compound & space group & theory & volume [Å3/atom] & experimental value \\
\hline
wurtzite BP & P63mc & PBE+D3(BJ) & 11.4 & BP (F-43m): volume 11.77 Å³/atom (diffraction) \\
Sc$_{3}$AlN$_{4}$ & Imm2 & LDA & 12.1 & - \\